Crystal & Symmetry & System & Method & Result & expt. \\
\hline
tetragonal Ga2SiTe & I-42d, tetragonal & - & r2SCAN & directional harmonic mean hole mass ⟨1/mh*⟩⁻¹ 0.167 m_e & - \\
rhombohedral Pt3Cu2 & R-3m, rhombohedral & pressurized to 8 GPa & PET-OMat-S (machine-learned potential) & lowest optical-branch frequency at the BZ center (negative for an imaginary mode) 45.74 cm⁻¹ & - \\
KMgBi & P4/nmm & - & r2SCAN & volume 33.7 Å3/atom & - \\
rhombohedral ordered Hg0.25Zn0.75S0.75Se0.25 & R3m, rhombohedral & - & BEEF-vdW & effective mass of electrons 0.10 m_e & - \\
tetragonal CaCu2Si2N & I4/mmm, tetragonal & - & r2SCAN & volume 14.7 Å3/atom & - \\
WAlO4 & Cmmm & - & PBEsol & volume 9.9 Å3/atom & WAlO4 (C2/m): volume 9.78 Å³/atom (diffraction) \\
orthorhombic NbWSbP & Imm2, orthorhombic & cell parameters taken from NbWAsP & PBEsol & density of states within about 0.2 eV of the Fermi energy 0.368 states/eV per atom; mean Fermi velocity ⟨vF⟩ 5.191 10⁵ m/s; direction-averaged ωp 4.349 eV; ρ0λ averaged over transport directions 15.26 10⁻¹⁶ Ω m² & - \\
cubic Rb2NaAlCl6 & Fm-3m, cubic & - & G0W0+BSE & 589 nm reflectivity 6.505 %; RI at 589 nm 1.685 & - \\